Simulation summary

We ran r²SCAN on Ba2Cu2CoO2Se2 (I4/mmm) (remark: doubtful: the run may have ended in a false, metastable or unconverged electronic or spin state; without LO-TO splitting) and found that its highest Γ-point phonon frequency is 429 cm-1.
We ran PBEsol on BGa3Al4N8 (P3m1) (remark: without LO-TO splitting) and found that its highest Γ-point phonon frequency is 1127 cm-1.
When SnReS3Se (P3m1) is calculated with rVV10 (remark: without LO-TO splitting), the highest Γ-point phonon frequency is 354 cm-1.
When CuInS2 (I-42d) is measured, the highest zone-centre phonon is 328 cm⁻¹ (infrared spectroscopy). We ran PBEsol on CuInS2 (R3m) (remark: without LO-TO splitting) and found that its highest Γ-point phonon frequency is 332 cm-1.
When NiPtAg2O4 (P2/m) is calculated with PBEsol (remark: without LO-TO splitting), the highest Γ-point phonon frequency is 661 cm-1.
When CsZn4BiAs2 (P4/mmm) is calculated with HISS+SOC (remark: without LO-TO splitting), the highest Γ-point phonon frequency is 220 cm-1.
We ran PBEsol on InGa2Al3P6 (P-4m2) (at 0.5 GPa) (remark: without LO-TO splitting) and found that its highest Γ-point phonon frequency is 459 cm-1.
When PtZnC4N4 (P4_2/mcm) is calculated with r²SCAN+D3(BJ) (remark: without LO-TO splitting), the highest Γ-point phonon frequency is 2299 cm-1.